Simulation summary

formula & space group & measured & theory & result \\
\hline
V2CoRh6 & Fmmm & - & r2SCAN meta-GGA & site moments (V) -0.34 μB; site moments (Co) 1.61 μB \\
cerium americium chloride CeAmCl$_{6}$ & P-6, No. 174 & - & r2SCAN+U & site moments (Ce) 0.96 μB; site moments (Am) 5.86 μB \\
V$_{4}$Fe intermetallic & C2/m, No. 12 & - & r2SCAN meta-GGA & site moments (Fe) -1.69 μB \\
VPd5Pt2 & Pbam & - & r2SCAN meta-GGA & site moments (V) 1.23 μB; site moments (Pt) -0.13 μB \\
Ti$_{9}$Cr$_{4}$Ni intermetallic & P6$_{3}$/mmc, No. 194 & - & r2SCAN meta-GGA & site moments (Ni) 0.09 μB \\
manganese niobium sulfide MnNb$_{3}$S$_{6}$ & P6$_{3}$22, No. 182 & - & r2SCAN meta-GGA & site moments (Mn) 4.13 μB \\
CuO$_{2}$Se$_{2}$Sr$_{2}$Zn & P3m1, No. 156 & - & r2SCAN meta-GGA & site moments (Cu) 0.30 μB \\
MgRh$_{2}$Cu intermetallic & P4/mmm, No. 123 & - & r2SCAN meta-GGA & site moments (Rh) 0.38 μB; site moments (Cu) 0.18 μB \\
nickel niobium selenide NiNb$_{4}$Se$_{8}$ & P6$_{3}$/mmc, No. 194 & - & r2SCAN meta-GGA & site moments (Ni) 1.18 μB \\
VRh$_{2}$Cu intermetallic & P4/mmm, No. 123 & - & r2SCAN meta-GGA & site moments (V) 0.48 μB; site moments (Rh) -0.11 μB \\
zinc iron oxide Zn$_{2}$Fe$_{7}$O$_{12}$ & I4$_{1}$/amd, No. 141 & - & r2SCAN+U & site moments (Zn) 0.03 μB \\
lanthanum tin arsenide La$_{5}$Sn$_{2}$As & I4/mcm, No. 140 & - & r2SCAN meta-GGA & site moments (Sn) -0.04 μB; site moments (As) -0.03 μB \\
Cl$_{6}$Cs$_{3}$I$_{2}$U & C2/m, No. 12 & - & r2SCAN+U & site moments (U) 1.15 μB \\
francium vanadium bromide Fr$_{2}$VBr$_{6}$ & I4/mmm, No. 139 & - & r2SCAN+U+rVV10 & site moments (V) 1.09 μB \\
copper platinum rhodium oxide CuPt$_{2}$RhO$_{6}$ & Cmmm, No. 65 & - & r2SCAN meta-GGA & site moments (Cu) 0.58 μB; site moments (Rh) 0.47 μB \\
LaY$_{2}$Ru intermetallic & Cmcm, No. 63 & - & r2SCAN meta-GGA & site moments (La) 0.03 μB; site moments (Y) 0.03 μB \\
strontium neptunium bromide SrNpBr$_{6}$ & C2/m, No. 12 & - & r2SCAN+rVV10 & site moments (Np) 2.96 μB \\
NiCuAu & Cmcm & - & r2SCAN meta-GGA & site moments (Ni) 0.31 μB \\
perovskite lutetium manganite & - & ordered moment = 3.37 μB (for Mn, 8 K, neutron powder diffraction) & r2SCAN+U & site moments (Mn) 3.34 μB \\
Hf2PdAl3 & P63/mmc & - & r2SCAN meta-GGA & site moments (Hf) 0.37 μB; site moments (Pd) 0.05 μB \\
copper rhodium bromide Cu$_{2}$RhBr$_{6}$ & C2/m, No. 12 & - & r2SCAN+U+rVV10 & site moments (Cu) 0.26 μB \\
barium tin vanadium fluoride BaSn$_{2}$VF$_{8}$ & P-1, No. 2 & - & r2SCAN+U & site moments (V) 2.27 μB \\
sodium americium selenide NaAmSe$_{2}$ & R-3m, No. 166 & - & r2SCAN+rVV10 & site moments (Am) 6.00 μB; site moments (Se) -0.14 μB \\
barium yttrium rhenium oxide Ba$_{3}$Y$_{2}$ReO$_{9}$ & P-3m1, No. 164 & - & r2SCAN meta-GGA & site moments (Re) 0.44 μB \\